[HSE03] magnesium silicon arsenide [Pna21, No. 33], on the lattice of MgSiP2: computed minimum direct energy gap = 2.017 eV [observed: unstrained MgSiAs2 (I-42d): band gap 1.83 eV]
[DFT-PBE] PbGeSi4N8 [F-43m]: computed minimum direct energy gap = 1.839 eV
[DFT-r2SCAN] PbSnCSe [R3m], at 2 GPa: computed minimum direct energy gap = 1.052 eV
[B3LYP] indium(II) selenide [R3m, No. 160]: computed minimum direct energy gap = 1.255 eV [observed: smallest direct gap 1.35 eV (rhombohedral)]
[DFT-HSE06] magnesium tin nitride [P3m1, No. 156]: computed minimum direct energy gap = 0.632 eV [observed: MgSnN2 (alloy, Fm-3m): band gap 2.3 eV]
[DFT-HSE06] LiAgO [C2/c, No. 15], at 2.5 GPa: computed minimum direct energy gap = 2.115 eV
[HSE06@PBE] dibismuth tritelluride [R-3m, No. 166], +0.75% biaxial strain in the (0001) plane: computed minimum direct energy gap = 0.475 eV [observed: unstrained Bi2Te3 (R-3m): smallest direct gap 0.18 eV]
[HSE06@PBE] Sn2GeSi3N8 [Pm, No. 6]: computed minimum direct energy gap = 3.224 eV
[DFT-HSE06] Sb4S3Se3 [Pm, No. 6], -0.5% uniaxial strain along [010]: computed minimum direct energy gap = 1.567 eV [observed: Sb4S3Se3 (alloy, Pnma): band gap 1.33 eV (nanostructure, optical absorption)]
[DFT-PBEsol] dipotassium monosulfide [P63/mmc, No. 194]: computed minimum direct energy gap = 2.183 eV
[HSE06@PBE] ditantalum pentoxide [Pbam, No. 55], +3.6% shear strain between [100] and [010]: computed minimum direct energy gap = 4.797 eV [observed: unstrained Ta2O5 (Amm2): band gap 4.0 eV (powder, diffuse reflectance)]
[DFT-r2SCAN] Zn4SSeTe2 [P-42m, No. 111]: computed minimum direct energy gap = 1.490 eV